Simulation summary

formula & space group & case & method & computed band gap [eV] & observed \\
\hline
trigonal gallium aluminum nitride GaAl2N3 & P3m1, no. 156 & -1% equibiaxial strain in (0001) & hybrid DFT (HSE06) & 4.23 & GaAl2N3 (alloy, P63mc): band gap = 4.87 eV (film, optical transmittance and reflectance) \\
rutile germanium dioxide & P42/mnm, no. 136 & -1.5% equibiaxial strain in (001) & DFT (PBE) & 1.33 & unstrained GeO2 (rutile, P42/mnm): optical gap = 5.35 eV (direct-allowed transition) \\
cubic hafnium platinum silicide HfPtSi & F-43m, no. 216 & - & vdW-DF-C09 & 1.32 & - \\
RbYS2 & R-3m & on the lattice of KYS2 & DFT (PBE) & 2.23 & RbYS2 (R-3m): band gap = 4.04 eV (doped, band edge in photoluminescence excitation) \\
tetragonal cadmium mercury sulfide CdHgS2 & P-4m2, no. 115 & - & HSEsol & 1.15 & - \\
cuprite-type silver oxide & - & P = 6 GPa & r2SCAN+D3(BJ) & 0.34 & Ag2O (Pn-3m) at ambient pressure: band gap = 1.46 eV \\
Heusler Ga2IrLi & - & - & revTPSS & 0.00 & band gap = 0 eV (a metal, no gap) \\
α-magnesium hydride & - & - & rev-vdW-DF2 & 3.71 & - \\